DFT results

Q: What does DFT (PBEsol) give for Li3Ag (space group Pm-3m)?
A: The density is 3.304 g/cm³, the mean distance to the nearest neighbour is 2.838 Å, the lattice constant a is 4.014 Å, the mean distance from Li to its 12 nearest neighbours is 2.838 Å and the mean distance from Ag to its 12 nearest neighbours is 2.838 Å.

Task: estimate the r2SCAN meta-GGA result for a neutral Br antisite on the Cl site (Br_Cl) in a sheet of Ti2N2ClBr (24 atoms per supercell) (remark: doubtful).
Answer: ionization potential 6.53 eV

Task: estimate the r²SCAN+D4 result for a sheet of rhombohedral Bi2Te3 (space group R-3m) (2 layers).
Answer: ionization potential 5.31 eV
Experiment gives Bi2Te3 (R-3m) an ionisation energy of 5.3 eV (photoemission threshold).

Task: estimate the DFT (PBEsol) result for the (001) face-centered cubic palladium surface (d_slab = 15.5 Å).
Answer: density of states within about 0.2 eV of the Fermi level 2.180 states/eV per atom

Task: estimate the HSE06@PBE result for the (001) cristobalite-type germanium oxide surface (space group P4_12_12) (d_slab = 7.2 Å).
Answer: electron affinity 5.61 eV

Task: estimate the r2SCAN meta-GGA result for the (10-10) surface of 4H-ZnSe (space group P63mc) (10.3 Å film).
Answer: electron affinity 3.89 eV
In the lab, ZnSe (F-43m) shows an electron affinity of 4.09 eV (approximate value).

Q: What does r2SCAN meta-GGA give for a two-dimensional (2D) nanosheet of MnP2SnSe4S2?
A: The net magnetic moment is 0.50 μB per atom.

Q: What does r²SCAN+SOC give for the (001) surface of protactinium dicarbide (PaC2) (space group I4/mmm) (d_slab = 12.2 Å) (remark: doubtful: it includes the strain energy of another functional's geometry)?
A: The surface energy is 1.69 J/m².

Q: What does TPSS give for WAu3 (space group Fm-3m)?
A: The volume is 17.0 Å³ per atom.

Task: estimate the DFT (PBEsol) result for P substituting for O (1-fold site) in Pb2CuTeO6 (space group I4/m) (1 in 30).
Answer: net spin moment of the cell 5.966 μB and largest spin moment on one atom 0.536 μB

Q: What does r2SCAN meta-GGA give for the (010) InGa2P2As surface (space group Cm) (d_slab = 6.0 Å)?
A: The surface energy is 0.81 J/m².

Task: estimate the DFT-LDA result for a neutral C vacancy in rhombohedral graphite (C) (space group R-3m) (32-atom cell).
Answer: largest spin moment on one atom 0.000 μB

Q: What does r²SCAN+D3(BJ) give for a two-dimensional (2D) nanosheet of TaSTe (space group R3m) (thickness of 2 layers)?
A: The cleavage energy is 0.48 J/m².

Q: What does DFT (PBEsol) give for the (110) bcc wolfram surface (d_slab = 11.2 Å)?
A: The mean distance to the nearest neighbour is 2.683 Å, the distance between the film's outermost nuclei is 8.783 Å and the shortest distance between two atoms is 2.670 Å.

Q: What does DFT (PBE) give for a Cu substitutional on Pd (Cu_Pd) (site 3 of 3) in palladium monoselenide (PdSe) (space group P4_2/m) (1-in-16 replacement)?
A: The substitution energy is 0.57 eV.

Task: estimate the optB88-vdW result for Sb substituting for Si in Ge2SiC (space group R3m) (1 in 7).
Answer: density of states within about 0.4 eV of the Fermi level 0.162 states/eV per atom

Q: What does DFT (PBE) give for the (001) Hg3O2Cl2 surface (space group P2_1/c) (d_slab = 12.8 Å) (remark: doubtful: the cells may differ in a second way, such as a distortion that only some of them made, so their differences needn't come from the stated change)?
A: The mean distance to the nearest neighbour is 2.183 Å, the distance between the film's outermost nuclei is 16.90 Å and the shortest distance between two atoms is 1.996 Å.

Q: What does PBEsol+D3(BJ) give for the (110) surface of beta-SbO2 (space group C2/c) (7.9 Å film)?
A: The calculated band gap is 0.00 eV.
When bulk SbO2 (phase not stated) is measured, the optical gap is 2.95 eV (UV spectroscopy).

Q: What does r2SCAN meta-GGA give for carborundum (SiC) (space group Cm)?
A: The calculated widest gap near the Fermi level is 2.420 eV and the calculated gap between filled and empty levels is 2.420 eV.
When SiC (phase not stated) is measured, the band gap is 2.3 eV (298 K, one of two polymorphs).

Q: What does PET-OMat-S (machine-learned potential) give for the (101) surface of TlGaTe2 (space group I4/mcm) (10.5 Å film)?
A: The surface energy is 0.23 J/m².

Q: What does DFT-LDA give for the (11-20) CoNiSi4 surface (space group R-3m) (d_slab = 5.7 Å)?
A: The work function is 5.13 eV.

Task: estimate the WC result for rutile HfO2 (space group P42/mnm).
Answer: calculated band gap 4.00 eV
Measurements on HfO2 (monoclinic, P21/c) find a band gap of 5.7 eV.

Q: What does PBE0@PBE give for LiNbO3 (space group C2/c)?
A: The calculated band gap is 6.34 eV.
In the lab, LiNbO3 (trigonal, R3c) shows a band gap of 4.0 eV.

Task: estimate the HSE06@PBE result for bismuth oxysulphide (Bi2O2S) (space group I4/mmm).
Answer: calculated smallest direct gap 2.305 eV

Task: estimate the DFT (PBE) result for the (110) surface of boron nitride (BN) (space group F-43m) (d_slab = 5.1 Å).
Answer: mean distance to the nearest neighbour 1.485 Å, distance between the film's outermost nuclei 3.820 Å and shortest distance between two atoms 1.461 Å

Q: What does r2SCAN meta-GGA give for a neutral O vacancy in MnAl2O4 spinel (space group Fd-3m) (56-atom cell, from the pure elements)?
A: The formation energy is 6.43 eV.

Q: What does DFT (PBE) give for the (100) surface of D022 TaAl3 (space group I4/mmm) (3.9 Å film)?
A: The surface energy is 2.00 J/m².

Task: estimate the DFT (PBEsol) result for thorium orthogermanate (ThGeO4) (space group I4_1/amd).
Answer: volume 14.3 Å³ per atom
Experiment gives it a volume of 14.24 Å³/atom (diffraction).

Task: estimate the PBE+D3(BJ) result for a Bi substitutional on Se (Bi_Se) in MgAl2S2Se2 (space group R-3m) (ε_biaxial = -2.4%, strain plane (0001) in the ordered-cell basis, doping level 1/8).
Answer: lattice constant a 3.694 Å, lattice constant c 38.82 Å, mean distance from the doped site to its 3 nearest neighbours 2.733 Å and change in volume per atom 2.691 %

Task: estimate the r²SCAN+D3(BJ) result for the (10-10) AlCu surface (space group R-3m) (d_slab = 6.4 Å).
Answer: density of states within about 0.2 eV of the Fermi level 0.300 states/eV per atom

Task: estimate the DFT (PBEsol) result for the (100) surface of LaNi2Ge2 (space group I4/mmm) (4.2 Å film).
Answer: density of states within about 0.2 eV of the Fermi level 0.890 states/eV per atom

Q: What does r2SCAN meta-GGA give for the (010) surface of RhCo (space group Amm2) (3.7 Å film)?
A: The work function is 4.65 eV.